Computed values

compound  space group  system  method  remark  work function [eV]  experiment
palladium selenide (PdSe2)  Pa-3, no. 205  (001)-oriented surface, 12.5 Å film  PBEsol  -  4.86  PdSe2 (puckered pentagonal layered, Pbca): work function 4.88 eV (film, 20 layers, Kelvin probe force microscopy)
intermetallic Mg6Ir2Ag(11-20) slab  P-3m1, no. 164  6.8 Å film  PBEsol  -  3.98  -
HfTiSe3Te  Pm, no. 6  free-standing 2D crystal, 1 layer  rVV10  -  5.16  -
Zr4CoAg  P4/mmm  (110) surface, 4.5 Å film  HSE12s  doubtful  3.75  -
titanium telluride (Ti2Te)  I4/mmm, no. 139  (101)-oriented surface, 13.0 Å film  HISS  -  2.46  -
intermetallic Zr3RuRh2(10-10) slab  P-3m1, no. 164  15.9 Å film  PBEsol  -  3.75  -
intermetallic SrNiCu2(11-20) slab  R3m, no. 160  10.3 Å film  HSE06  -  3.08  -
Ta10W  C2/m  (001) surface, 6.2 Å film  LDA  -  3.61  -
MgIr4  I4/m  (110) surface, 8.6 Å film  PBEsol  -  5.26  -
Sr2CaMg3  -  (110) film, about 9 Å thick (on the ordered crystal's own axes), with Na for the outermost Ca  HSE06  -  2.77  -
intermetallic TaSn2(100) slab  Fddd, no. 70  4.2 Å film  r2SCAN  -  4.15  -
Zr4N  Cmce  (110) surface, 5.6 Å film  r2SCAN+rVV10  -  3.40  -
intermetallic Ti4MnRh3(110) slab  P4/mmm, no. 123  8.4 Å film  r2SCAN  -  4.38  -
intermetallic WMoPd4(101) slab  P4/mmm, no. 123  10.6 Å film  PBEsol  -  4.65  -
Zr3TaSe7Te  Cm, no. 8  free-standing 2D crystal, 1 layer  LDA  doubtful  5.21  -
intermetallic MgAgCu2(100) slab  I-4m2, no. 119  5.8 Å film  r2SCAN  doubtful  4.19  -